Calculated properties

Compound  Space group  System  Functional  Result  expt.
cubic BaZrO3  Pm-3m  -2% uniaxial strain along [001]  PBEsol  volume 14.5 Å³/atom  unstrained BaZrO3 (Pm-3m): volume 14.73 Å³/atom (diffraction)
InAl5N6  P3m1  -  TPSSh  calculated band gap 2.14 eV  -